HSE06 predicts that RbPBr₆ (C2/m) (ε_biax = -1.5% in the (001) plane) has a calculated smallest direct gap of 1.713 eV, an energy relative to the unstrained cell of 0.371 meV/atom and a mean in-plane stress, positive in tension of -0.114 GPa.
r2SCANh predicts that PbCd3Te4 (Cm) has a calculated smallest direct gap of 1.997 eV.
r2SCAN-L gives VF5 (Cc) (at 1 GPa) a calculated smallest direct gap of 3.422 eV.
GW (G0W0 from r2SCAN) predicts that Na₄AgI₅ (Immm) has a calculated smallest direct gap of 4.331 eV.
HSE06 gives vacancy-ordered double perovskite Rb₂SnCl₆ (Fm3̄m) (ε_[001] = -1%, uniaxial) a calculated smallest direct gap of 3.866 eV. In experiments on unstrained Rb2SnCl6 (Fm-3m), the optical gap is 4.42 eV (powder, diffuse reflectance).
SCAN+rVV10 predicts that B20 RuGe (ε_[110] = -1%, uniaxial) has a calculated smallest direct gap of 0.295 eV. Measurements on unstrained RuGe (B20 cubic, P213) find a band gap of 0.15 eV (ceramic, electrical resistivity).
HSE06 predicts that CdS (R3m) (+2.25% biaxial (0001) strain at constant perpendicular cell length) has a calculated smallest direct gap of 2.029 eV, an energy relative to the unstrained cell of 10.46 meV/atom and a mean in-plane stress, positive in tension of 2.791 GPa. Experimentally, unstrained CdS (wurtzite, P63mc) has a band gap of 2.41 eV (300 K).
M06-SX predicts that monoclinic Cu₂GeS₃ (Cc) (ε_biax = +0.5% in the (010) plane) has a calculated smallest direct gap of 1.515 eV. As measured, unstrained Cu2GeS3 (Cc) has a band gap of 1.59 eV (exciton photoluminescence).